Simulation summary

- LaNbO4 (I41/a), +2% biaxial strain in the (001) plane, other dimensions held: GGA-PBE (remark: doubtful) directional harmonic mean hole mass ⟨1/mh*⟩⁻¹ 2.432 m_0
- Mg2HfZrO6 (P4/mmm): GGA-PBE calculated Eg 0.73 eV
- Sr4PtO6 (R-3c): GGA-PBE (remark: doubtful: it includes the strain energy of another functional's geometry) formation energy -2.23 eV atom⁻¹
- chromium(III) nitride (CrN) (Fm-3m), lattice fixed to that of NbN: GGA-PBEsol net magnetic moment μ 1.42 μB/atom
- B1 lithium bromide, pressurized to 1 GPa: HSE calculated direct gap Eg,dir 6.381 eV; vs expt.: LiBr (NaCl structure, Fm-3m) at ambient pressure: band gap 7.95 eV
- Ca3Zn6As3BiP2 (P31m), ε_[11-20] = -1.6%, uniaxial: PET-OMAD-S+D3(BJ) (machine-learned potential) cell volume per atom 19.6 A^3/atom
- AuGaSSe, sheet: GGA-PBE density of states within about 0.2 eV of the Fermi energy 0.586 states/eV per atom
- SnGe2Si7 (R3m), +2.25% biaxial strain in the (0001) plane: GGA-PBE a-axis lattice constant 4.075 angstrom, unit cell dimension c 48.48 angstrom, mass density 3.291 g/cm3, average nearest-neighbor distance 2.407 angstrom, smallest first-neighbour distance of germanium 2.434 angstrom, first-shell Ge bond distance (max.) 2.677 angstrom
- LaBiFe2O6 (R32), biaxially strained by -2.4% in the (0001) plane, cell otherwise fixed: GGA-PBEsol average nearest-neighbor distance 1.998 angstrom, smallest first-neighbour distance of oxygen 1.896 angstrom, first-shell O bond distance (max.) 1.910 angstrom
- copper indium disulfide (CuInS2) (R3m): PET-MAD-S 1.6 (machine-learned potential) cell volume per atom 19.6 A^3/atom; vs expt.: CuInS2 (I-42d): volume 21.20 Å³/atom (diffraction)
- GePH6F, 2D form: TPSS directional harmonic mean hole mass ⟨1/mh*⟩⁻¹ 3.517 m_0
- HfZrTi2N4 (R3m), +3% (0001) biaxial strain: GGA-PBE density of states within about 0.2 eV of the Fermi energy 0.373 states/eV per atom, total energy per atom referenced to zero strain 26.76 meV atom⁻¹, ⟨σ∥⟩ (tension positive) 13.02 GPa
- Fe2NiPtB4 (Pm), biaxially strained by -3% in the (001) plane, cell otherwise fixed: SevenNet-l3i5 (machine-learned potential) total energy per atom referenced to zero strain 30.99 meV atom⁻¹, ⟨σ∥⟩ (tension positive) -18.77 GPa
- InAlN2 (P3m1): GGA-PBE me* 0.14 m_0
- ZrNbSi4 (Amm2): revPBE cell volume per atom 16.2 A^3/atom
- VBrCl (Cm), pressurized to 1 GPa: PBE0 (remark: doubtful: differences from other cells or methods may come from unequal k-meshes, smearings or other settings) largest single-site spin moment (m_max) 2.446 μ_B
- CoCu3In4 (P3m1): GGA-PBEsol density of states within about 0.2 eV of the Fermi energy 0.715 states/eV per atom, spin polarisation in the vicinity of the Fermi level -44.93 %, largest single-site spin moment (m_max) 1.275 μ_B
- Pb2SbVO6 (Amm2), ε_[010] = +1%, uniaxial: GGA-PBEsol density of states within about 0.2 eV of the Fermi energy 0.318 states/eV per atom, spin polarisation in the vicinity of the Fermi level 84.52 %, largest single-site spin moment (m_max) 1.354 μ_B, total energy per atom referenced to zero strain 0.683 meV atom⁻¹, σ (uniaxial, tension positive) 1.851 GPa
- HfVSe4 (P-3m1), +2% (0001) biaxial strain: PBE+D3(BJ) net magnetic moment μ 0.18 μB/atom
- face-centered cubic gold, pressurized to 2 GPa: GGA-PBEsol density of states within about 0.2 eV of the Fermi energy 0.281 states/eV per atom, Fermi-surface average of vF 13.44 10⁵ m/s, orientationally averaged unscreened plasma frequency 8.994 eV, ρ × λ (directional average) 8.288 10⁻¹⁶ Ω m²; vs expt.: Au (Fm-3m) at ambient pressure: plasma energy 9.06 eV (Drude fit to measured dielectric function)
- Mo2SSe2Te (P3m1), biaxially strained by +1.5% in the (0001) plane, cell otherwise fixed: PBE0@PBE calculated direct gap Eg,dir 1.802 eV
- Ga2SeS (P63mc), -1% (0001) biaxial strain: PBE+D3(BJ) me* 0.45 m_0
- BaSrHfSnO6 (Pmmm), ε_[010] = -0.8%, uniaxial: DFT-LDA directional harmonic mean hole mass ⟨1/mh*⟩⁻¹ 1.143 m_0
- Ge2Si (Fm-3m): GGA-PBEsol (remark: without LO-TO splitting) highest-frequency Γ mode without LO–TO splitting 234 cm^-1
- Gd2Au2Ga6Si3 (I4mm): PBE+U formation energy -0.31 eV atom⁻¹
- Tl2TiF6 (P-3m1): r²SCAN calculated Eg 4.03 eV
- Pb2HfZrO6 (R3m), pressurized to 3 GPa: GGA-PBE a-axis lattice constant 5.869 angstrom, unit cell dimension c 14.58 angstrom, mass density 8.938 g/cm3, average nearest-neighbor distance 2.120 angstrom, smallest first-neighbour distance of zirconium 2.040 angstrom, first-shell Zr bond distance (max.) 2.174 angstrom
- SnSi2O6 (C2): rigid-ion Morse (force field) cell volume per atom 14.8 A^3/atom
- HfZrTi2Se8 (Pmm2), +2% biaxial strain in the (001) plane: PBE+rVV10L calculated Eg 0.00 eV
- Zr3Si3N8 (Pm): PET-OMat-S (machine-learned potential) lowest optical phonon frequency at Γ (imaginary shown as negative) 71.60 cm^-1
- CoNi2Si6 (P-3m1), +4.5% shear, axes [1-100] and [0001]: GGA-PBE density of states within about 0.2 eV of the Fermi energy 0.212 states/eV per atom, total energy per atom referenced to zero strain 5.449 meV atom⁻¹, τ 2.916 GPa
- CdI2-type platinum(IV) selenide: rev-vdW-DF2 density of states within about 0.2 eV of the Fermi energy 0.245 states/eV per atom, Fermi-surface average of vF 4.366 10⁵ m/s